First-principles data

tetragonal perovskite SrRuO3 [I4/mcm, #140], (001) in-plane biaxial strain of +2% by GGA-PBE => volume 12.7 Å³/atom [observed: unstrained SrRuO3 (Pnma): volume 12.08 Å³/atom (diffraction)]
Sr2Tl2NP [Pmmm, #47], under 0.5 GPa by r²SCAN => volume 27.7 Å³/atom
TaCrAlC [P-3m1, #164], under 15 GPa by GGA-PBEsol => volume 11.7 Å³/atom
ordered PbS0.5Se0.5 [R-3m, #166] by GGA-PBE => volume 28.5 Å³/atom